Computed values

r2SCAN meta-GGA gives IrAgAuZn6 (Cm) a density of electronic states g(E) within roughly 0.4 eV on either side of the Fermi level of 0.248 states/eV per atom and a formation energy referenced to the C2/m phases of IrAu2Zn6 and IrAg2Zn6 of -6.120 meV atom⁻¹.

r2SCAN meta-GGA predicts that Hf2NbAg (110) (P4/mmm, tetragonal) (9.5 Å film) has a workfunction of 4.19 eV.

DFT (PBEsol) gives ordered In0.25Al0.75P0.5Sb0.5 (R3m, rhombohedral) (remark: without LO-TO splitting) a highest Γ-point phonon frequency of 423 1/cm.

HSE12s gives vacancy-ordered double perovskite Cs2HfBr6 (111) (18.7 Å film) a calculated Eg (direct) of 4.646 eV.

r²SCAN+SOC gives Ta substituting for Nb (site 2 of 2) in Ti5Nb3CN7 (Cm) (1 in 6) (remark: doubtful: it includes the strain energy of another functional's geometry) a substitution energy E_sub of 0.03 eV.

r2SCAN meta-GGA predicts that the (110) surface of W2MoGe3Si3 (I4mm) (9.2 Å film) has a workfunction of 4.35 eV.

optPBE-vdW predicts that S(N) in Sr4N2HBr (R-3m, rhombohedral) (1 in 8) (remark: doubtful: it includes the strain energy of another functional's geometry) has a substitution energy E_sub of -1.24 eV.

MEAM (force field) predicts that MnCo4 (P-1, triclinic) has a volume per atom of 11.2 Å³ per atom.

r2SCAN meta-GGA predicts that Sb(Bi) (site 1 of 2) in MnBi2GeS6 (R3, rhombohedral) (1 in 6) (remark: not the ground state; doubtful) has a unit-cell parameter a of 6.758 angstrom and a unit cell dimension c of 17.11 angstrom.

vdW-DF2 predicts that Ag2Al (110) (C2/c, monoclinic) (8.2 Å film) (remark: doubtful: it includes the strain energy of another functional's geometry) has a surface formation energy of 0.87 J/m².

r2SCAN meta-GGA gives V(Si)^0 (site 4 of 7) in Si13C (Imm2, orthorhombic) (28-atom cell) (remark: doubtful: the moment doesn't fit the electron count, so bands are partly filled on this k-mesh) a cell spin magnetic moment of 0.999 μB and a largest on-site spin moment of 0.156 μB.

DFT-LDA gives CaBiO2I (I4mm) a volume per atom of 20.4 Å³ per atom.

r2SCAN meta-GGA gives Cl(O) (site 6 of 7) in La3TaO7 (P-1, triclinic) (1 in 28) a cell spin magnetic moment of 1 μB and a largest on-site spin moment of 0.309 μB.

DFT (PBEsol) gives Sb(P) (next to 1 Nb and 5 Ta) in ordered Ta0.5Nb0.5P (Pc, monoclinic) (1 in 16) a calculated energy separation between the highest filled and lowest empty states of 0.000 eV.

r2SCAN meta-GGA gives SrAg2SiTe3Se (P1, triclinic) an enthalpy of formation of -0.64 eV atom⁻¹.

SG4 predicts that V(Sb)^0 (site 4 of 4) in Ga2Al5Sb7 (I-4m2, tetragonal) (28-atom cell, from the pure elements) (remark: doubtful: it includes the strain energy of another functional's geometry) has a ΔEf of 2.90 eV.

DFT (PBEsol) predicts that Pd9Cu2Zn (P4/mmm, tetragonal) has a density of electronic states g(E) within roughly 0.4 eV on either side of the Fermi level of 0.905 states/eV per atom.

WC gives SrTe3 (P-421m) an absorption edge at α = 10 μm⁻¹ of 1.122 eV, a R(589 nm) of 57.69 %, a 589 nm refractive index of 4.816, an optical extinction coefficient at a wavelength of 589 nm of 3.422, a 193 nm refractive index of 1.368 and an optical extinction coefficient at a wavelength of 193 nm of 1.927.

LAK gives V(Au)^0 in Pd5AuIn2 (I4/mmm, tetragonal) (32-atom cell, from the pure elements) (remark: doubtful: it includes the strain energy of another functional's geometry) a ΔEf of 0.57 eV.

PET-OMAD-S (machine-learned potential) predicts that Sc2BiSbS4 (C2) has a volume per atom of 23.4 Å³ per atom.

DFT (PBEsol) predicts that Ru(i)^0 in LaRuRhAs2 (I-4m2, tetragonal) (25-atom cell) has a density of electronic states g(E) within roughly 0.4 eV on either side of the Fermi level of 0.540 states/eV per atom.

r²SCAN+SOC predicts that IrSi (010) (P2_1/c, monoclinic) (15.9 Å film) has a workfunction of 4.77 eV. Measurements on IrSi (Pnma) find a work function of 5.08 eV (photoemission in UHV).

DFT-LDA predicts that ordered Sr3In0.5Al0.5 (100) (I4/mmm, tetragonal) (14.3 Å film) has a calculated electronic band gap of 0.00 eV.

PBEsol+DMFT predicts that Se(In) in InVO4-V (1 in 8) has a maximum PM-phase persistent d-shell moment of 0.973 μB and a maximum short-time (τ = 0) d-shell moment of 1.606 μB.

r2SCAN meta-GGA predicts that B substituting for C (next to 4 Ge) in Ge6Si5C3 (Cm) (1 in 6) has a density of electronic states g(E) within roughly 0.4 eV on either side of the Fermi level of 0.092 states/eV per atom.

HSE06 hybrid DFT gives ZnSnAsSb (I2_12_12_1, orthorhombic) (remark: doubtful) a calculated maximum bandgap in the neighbourhood of the Fermi energy of 0.338 eV and a calculated energy separation between the highest filled and lowest empty states of 0.338 eV.

r2SCAN meta-GGA predicts that Cu(Co) (site 4 of 5) in Co5Pd2Ni (R3m, rhombohedral) (20% Cu) has a density of electronic states g(E) within roughly 0.4 eV on either side of the Fermi level of 0.882 states/eV per atom, a spin polarization ratio near the Fermi energy of -66.60 %, a cell spin magnetic moment of 8.873 μB and a largest on-site spin moment of 2.057 μB.

SCAN+rVV10 predicts that Ni(Cu) in Pt7Cu (Fm-3m, cubic) (1 in 4) (remark: doubtful: the run may have ended in a false, metastable or unconverged electronic or spin state) has a density of electronic states g(E) within roughly 0.4 eV on either side of the Fermi level of 1.226 states/eV per atom, a cell spin magnetic moment of 0.044 μB and a largest on-site spin moment of 0.002 μB.

HSEsol gives La4Y2C3Se3 (C2/m, monoclinic) (remark: doubtful: it includes the strain energy of another functional's geometry) a formation energy referenced to the R-3m phases of Y2CSe and La2CSe of 29.35 meV atom⁻¹.

DFT (PBEsol) predicts that Ag5Cu3 (R3m, rhombohedral) has an elastic tensor component C33 of 205.2 GPa, an elastic tensor component C44 of 35.03 GPa, a Poisson's ratio (Hill) of 0.371, a longitudinal wave speed cL in a polycrystal of 4.205 km s⁻¹, a transverse elastic wave velocity in the polycrystal of 1.901 km s⁻¹ and an elastic-constant Debye temperature TD of 259.8 K.

r²SCAN+rVV10 gives V(S)^0 (site 4 of 7) in ordered MoS1.75Te0.25 (P3m1, trigonal) (36-atom cell) a calculated maximum bandgap in the neighbourhood of the Fermi energy of 0.206 eV and a calculated energy separation between the highest filled and lowest empty states of 0.000 eV.

HSE06 hybrid DFT predicts that Se(P) in Mo3P (I-42m, tetragonal) (25% Se) has a density of electronic states g(E) within roughly 0.4 eV on either side of the Fermi level of 0.555 states/eV per atom.